First-principles data

formula  space group  method  remark  ΔH_f [eV atom⁻¹]  lab value
TiTa2Ru5Al2  P4/mmm  LDA  -  -0.62  -
TlCu3S2  P-3m1, No. 164  r²SCAN  -  -0.29  TlCu3S2 (C2/m): formation enthalpy -159 kJ/mol (298 K, EMF)
SiGe7  R3, No. 146  HSE06  doubtful: it includes the strain energy of another functional's geometry  0.18  -
BaAl2Te4  Cccm, No. 66  r2SCAN+D4  -  -1.07  -
Ag3Al5  Cmm2, No. 35  revTPSS  doubtful: it includes the strain energy of another functional's geometry  -0.03  -
MoP  Cmcm, No. 63  SevenNet-l3i5 (machine-learned potential)  -  -0.43  -
ScF3  R-3c, No. 167  PET-MAD-S 1.6 (machine-learned potential)  -  -4.28  ScF3 (Pm-3m): formation enthalpy -1629.2 kJ/mol, or -4.2214 eV/atom (298 K)
Zr3S2Se4  P-3m1  rVV10  -  -1.44  -
Al2AsSb  P3m1, No. 156  r²SCAN  -  -0.39  -
VNi3Se4  P-43m, No. 215  PET-OMat-S (machine-learned potential)  -  -0.47  -
AgTlSnCl6  P312  PBEsol  -  -0.90  -
Pd5GeP  P4/mmm, No. 123  r2SCAN+rVV10+SOC  -  -0.47  -